orthorhombic AsB3GaSb3 (Pmm2) by HSE06 => computed smallest direct gap 1.166 eV, hole mass (harmonic mean over directions) 0.196 m_e
cubic K2O3Pb2 (I213) by r2SCAN+rVV10 => volume 20.8 Å³ per atom [lab value: volume 21.31 Å³/atom (diffraction)]